Q: What does r2SCAN+SOC give for orthorhombic ordered Cd0.25Mg0.75Se0.25Te0.75 (space group Amm2)?
A: The calculated band gap is 1.62 eV.

Q: What does PET-OMat-S (machine-learned potential) give for tetragonal Ta2Pt3 (space group I4/mmm)?
A: The shear modulus (Hill average) is 97.55 GPa, the Young's modulus (Hill average) is 255.6 GPa, the elastic constant C11 is 394.7 GPa, the elastic constant C12 is 105.4 GPa, the elastic constant C13 is 157.7 GPa and the elastic constant C33 is 389.9 GPa.

Q: What does PBEsol+DMFT give for cubic ordered W0.625Mo0.375 (space group Im-3m) (in the unit cell of Ta5Mo3)?
A: The largest lasting moment of a d shell in the paramagnet is 0.052 μB, the largest instantaneous moment of a d shell is 1.726 μB and the mass enhancement of the quasiparticles is 1.049.

Q: What does HSE06+D3(BJ) give for CdPbSeTe (space group P3m1)?
A: The volume is 32.3 Å³ per atom.

Q: What does DFT (PBEsol) give for rhombohedral BaCaBiAsO6 (space group R3)?
A: The bulk modulus is 127 GPa.

Task: estimate the r2SCAN meta-GGA result for trigonal Cd2HgSeTe2 (space group P3m1).
Answer: volume 33.2 Å³ per atom

Q: What does HSE06 hybrid DFT give for trigonal Ga2Al2AsBi3 (space group P3m1) (in the unit cell of Ga2Al2AsSb3)?
A: The density of states within about 0.2 eV of the Fermi level is 0.031 states/eV per atom.

Task: estimate the r2SCAN meta-GGA result for tetragonal KInF2Cl2 (space group P4/mmm).
Answer: volume 23.7 Å³ per atom

Task: estimate the PET-OMat-S (machine-learned potential) result for cubic Ti4N (space group Pm-3m).
Answer: volume 14.5 Å³ per atom

Q: What does PET-MAD-S 1.6 (machine-learned potential) give for Cd3ZnSe4 (space group P-43m)?
A: The mean lattice thermal conductivity at 300 K is 5.949 W/(m K) and the mean lattice thermal conductivity at 300 K with a single isotope of each element is 6.055 W/(m K).

Q: What does r2SCAN0 give for trigonal B3PAsSb (space group P3m1) (under biaxial strain of -0.75% in the (0001) plane)?
A: The calculated band gap is 1.79 eV.

Q: What does r2SCAN meta-GGA give for trigonal Ac2O3 (space group P-3m1) (at a pressure of 12 GPa) (remark: without LO-TO splitting)?
A: The highest zone-center phonon is 449 cm⁻¹.

Q: What does DFT (PBEsol) give for In2AlBAs4 (space group Amm2) (+1.5% biaxial strain in the (001) plane)?
A: The energy relative to the unstrained cell is 3.056 meV/atom and the mean in-plane stress, positive in tension is 1.410 GPa.

Q: What does optPBE-vdW give for tetragonal Zr4HfGa (space group P4/mmm)?
A: The density of states within about 0.4 eV of the Fermi level is 1.184 states/eV per atom.

Q: What does AM05 give for monoclinic ordered Ba0.5Sr0.5LaI5 (space group C2)?
A: The hole mass (harmonic mean over directions) is 0.620 m_e.

As measured, unstrained TiCo2Al (Fm-3m) has an ordered moment of 0.35 μB (for Co).
Q: What does vdW-DF-cx give for Heusler TiCo2Al (space group Fm-3m) (+2% [110] uniaxial strain)?
A: The density of states within about 0.2 eV of the Fermi level is 0.551 states/eV per atom, the mean Fermi velocity is 2.825 10⁵ m/s, the spin polarisation near the Fermi level is 45.02 % and the largest spin moment on one atom is 0.520 μB.